Calculations on Mn$_{2}$NbS$_{6}$ [C2/m, No. 12] with DFT-r2SCAN yield a V/N of 19.8 Å^3/atom.
Calculations on LaCu2Al5 [Immm] with DFT-r2SCAN yield a V/N of 17.5 Å^3/atom.
With DFT-r2SCAN, we obtain for Zn$_{16}$CrHf$_{7}$O$_{32}$ [C2/m, No. 12] a V/N of 12.5 Å^3/atom.
With DFT-r2SCAN, we obtain for BaAc$_{8}$Ir$_{4}$ [C2/m, No. 12] a V/N of 40.0 Å^3/atom.
With DFT-r2SCAN, we obtain for Hf$_{2}$Co$_{3}$Ni$_{4}$ [Fmmm, No. 69] a V/N of 12.6 Å^3/atom.
With HSE06+D3, we obtain for Li$_{2}$SrGeTe$_{4}$ [I$\bar{4}$2m, No. 121] a V/N of 28.2 Å^3/atom.
Calculations on Mg$_{3}$Ag$_{7}$In$_{2}$ [I4/mmm, No. 139] with DFT-r2SCAN yield a V/N of 18.3 Å^3/atom.
Calculations on Ir$_{32}$In$_{15}$SiB$_{32}$ [C2/m, No. 12] with DFT-r2SCAN yield a V/N of 12.5 Å^3/atom.
Calculations on Ta5Mo4Fe [P4/mmm] with DFT-r2SCAN yield a V/N of 16.2 Å^3/atom.
Calculations on Sc2NpO6 [P321] with DFT-r2SCAN yield a V/N of 12.7 Å^3/atom.
With r2SCAN+rVV10, we obtain for alpha'-Sr$_{2}$SiO$_{4}$ [Pnma, No. 62] a V/N of 13.7 Å^3/atom.
Calculations on Ba2(O2)F2 [Cmce] with DFT-HSE06 yield a V/N of 18.0 Å^3/atom.
Calculations on Er$_{3}$Sb$_{2}$Se [Immm, No. 71] with DFT-r2SCAN yield a V/N of 26.9 Å^3/atom.
Calculations on CaGa$_{2}$S$_{4}$ [Cccm, No. 66] with r2SCAN+rVV10 yield a V/N of 21.7 Å^3/atom. In experiments on CaGa2S4 (P21/c), the volume is 22.55 Å³/atom (270 K, diffraction).
With DFT-HSE06, we obtain for SbP3O9 [Cc] a V/N of 15.2 Å^3/atom.
With DFT-r2SCAN, we obtain for YTaC$_{2}$ [Pnma, No. 62] a V/N of 13.9 Å^3/atom.